| formula | space group | case | expt. | method | remark | result |
|---|---|---|---|---|---|---|
| DyTaO4 | P2/c | - | - | r2SCAN0 | without LO-TO splitting | top optical phonon 845 cm-1 |
| Al$_2$Si$_2$O$_7$ | C2/c, No. 15 | - | - | Boltzmann equation in the hybrid HSE06 | - | share of the lattice thermal conductivity that is tunnelling between modes at 300 K by the Boltzmann equation in HSE06 2.55 %; ratio of the best direction's lattice thermal conductivity to the worst's at 300 K by the Boltzmann equation in HSE06 1.15; lattice thermal conductivity in its worst direction at 300 K by the Boltzmann equation in HSE06 20.47 W/(m K); mean width of the phonons, as a share of their frequency, at 300 K by the Boltzmann equation in HSE06 0.75 %; mean lattice thermal conductivity in HSE06 at 300 K 21.69 W/(m K) |
| SnO(SeO$_4$) | C2/c, No. 15 | - | - | r2SCAN+rVV10 | - | density 4.68 g/cm³; energy above competing phases 81 meV/atom; cohesive energy 3.99 eV/atom |
| Fe$_7$Ni$_2$ | P$\bar{3}$m1, No. 164 | (01$\bar{1}$2) facet | - | r2SCAN meta-GGA | - | surface energy 2.5 J/m2 |
| Sr9Sn3N2 | P-3m1 | - | - | HSE06 hybrid DFT | - | energy of formation -0.7 eV/atom |
| TlBi$_3$O$_4$Br$_2$ | Amm2, No. 38 | - | - | HSE06 hybrid DFT | - | calculated least direct gap 2.91 eV |
| Sc7Sn3N2 | I4/mmm | - | - | Eliashberg theory (on r2SCAN's linear response, with PBEsol's spin-orbit correction) | - | Sommerfeld coefficient γ in r2SCAN, with any correction for spin-orbit coupling 18.96 mJ/(mol K²); superconducting temperature by anisotropic Eliashberg theory in r2SCAN, with any correction for spin-orbit coupling 0.0 K; electron-phonon coupling λ 0.26; superconducting temperature by isotropic Eliashberg theory in r2SCAN, with any correction for spin-orbit coupling 0.0 K; product of λ and the phonons' mean square energy in r2SCAN, with any correction for spin-orbit coupling 229 meV²; logarithmic mean energy of the phonons that couple 25.0 meV |
| yttrium indium oxide | R$\bar{3}$, No. 148 | - | - | a fit to the RPA's screening (on r2SCAN's bands) | - | inverse range of the screening 1.42 Å⁻¹ |
| double perovskite Ba2NiMoO6 | Fm-3m | - | ordered moment 2.04 μB (for Ni, neutron powder diffraction) | r2SCAN+rVV10 | - | largest atomic moment 1.66 μB; magnetisation 0.00 T; lead of parallel spins over the best other order -28 meV per magnetic atom |
| ScTiN | Pmc2$_1$, No. 26 | - | - | r2SCAN meta-GGA | - | net moment 0.0 μB/atom |
| Ac$_2$Ga$_2$Te | R$\bar{3}$m, No. 166 | - | - | r2SCAN+D4 | - | density 7.91 g/cm³; energy above competing phases -48 meV/atom; states at Fermi level 0.24 per eV per atom |
| Al$_4$SnSb$_2$Te | I$\bar{4}$2m, No. 121 | - | - | derived from AMSET without the carriers' screening of phonons (r2SCAN's bands fitted to HSE06's, with spin-orbit coupling), and from the phonons' Boltzmann equation (r2SCAN+rVV10) | - | peak figure of merit with holes at 300 K for the calculated lattice 0.0195 |
| Ag$_2$HgSiTeSe$_3$ | Cm, No. 8 | - | - | r2SCAN+rVV10 | - | net moment 0.0 μB/atom |
| Er$_2$CTe | P6$_3$/mmc, No. 194 | - | - | r2SCAN+rVV10 | - | energy of formation -1.1 eV/atom |
| KLi$_4$Pb$_8$ | I4/mmm, No. 139 | - | - | r2SCAN meta-GGA | - | volume 27 Å³/atom |
| Na$_2$MnSnS$_4$ | C2, No. 5 | - | - | r2SCAN+rVV10 | - | energy of formation -1.0 eV/atom |
| TlCu$_4$S$_3$ | P4/mmm, No. 123 | - | - | Eliashberg theory (on r2SCAN's linear response, with PBEsol's spin-orbit correction) | - | Sommerfeld coefficient γ in r2SCAN, with any correction for spin-orbit coupling 11.09 mJ/(mol K²); superconducting temperature by anisotropic Eliashberg theory in r2SCAN, with any correction for spin-orbit coupling 0.3 K; electron-phonon coupling λ 0.39; superconducting temperature by isotropic Eliashberg theory 0.0 K; product of λ and the phonons' mean square energy in r2SCAN, with any correction for spin-orbit coupling 85 meV²; logarithmic mean energy of the phonons that couple in r2SCAN, with any correction for spin-orbit coupling 8.8 meV |
| MoPd$_3$ | Pmmn, No. 59 | - | - | r2SCAN meta-GGA | - | phonon-limited resistivity at 300 K along the best direction in r2SCAN, with any correction for spin-orbit coupling 7.81 μΩ cm |
| CsBeCl$_3$ | R3m, No. 160 | (12$\bar{3}$2) facet | - | r2SCAN+rVV10 | perhaps lowered by a distortion | surface energy 0.2 J/m2 |
| ordered Sb$_2$Te$_{1.5}$Se$_{1.5}$ | Pmc2$_1$, No. 26 | - | - | r2SCAN with independent particles and HSE06's gap | - | spread of the onset of absorption between polarisations 0.07 eV; electronic permittivity by independent particles 21.21; limiting solar efficiency of a film 500 nm thick 22.4 %; absorption coefficient at 589 nm 53.43 per μm |
| Li$_3$ErI$_6$ | C2, No. 5 | - | - | r2SCAN+rVV10 | - | static permittivity 10 |
| ordered AlSb$_{0.5}$As$_{0.5}$ | I$\bar{4}$2d, No. 122 | temperature: 300 | - | Boltzmann equation in the hybrid HSE06+D3 | - | mean lattice thermal conductivity at 300 K by the Boltzmann equation in HSE06 42.74 W/(m K); lattice thermal conductivity in its worst direction at 300 K by the Boltzmann equation in HSE06 40.00 W/(m K); ratio of the best direction's lattice thermal conductivity to the worst's at 300 K by the Boltzmann equation in HSE06 1.10; mean width of the phonons, as a share of their frequency, at 300 K by the Boltzmann equation in HSE06 0.25 %; share of the lattice thermal conductivity that is tunnelling between modes at 300 K by the Boltzmann equation in HSE06 0.61 % |
| PrBO3 | Pnma | - | - | r2SCAN meta-GGA | - | bulk modulus 121 GPa |
| CsEr$_6$CI$_{12}$ | R$\bar{3}$, No. 148 | - | - | r2SCAN meta-GGA | without scattering by spins | lattice thermal conductivity along a at 300 K by the Boltzmann equation in r2SCAN 0.32 W/(m K); lattice thermal conductivity along b at 300 K by the Boltzmann equation in r2SCAN 0.32 W/(m K); lattice thermal conductivity along c at 300 K by the Boltzmann equation in r2SCAN 0.42 W/(m K); mean lattice thermal conductivity with one isotope of each element at 300 K by the Boltzmann equation in r2SCAN 0.35 W/(m K); lattice thermal conductivity in its best direction at 300 K by the Boltzmann equation in r2SCAN 0.42 W/(m K) |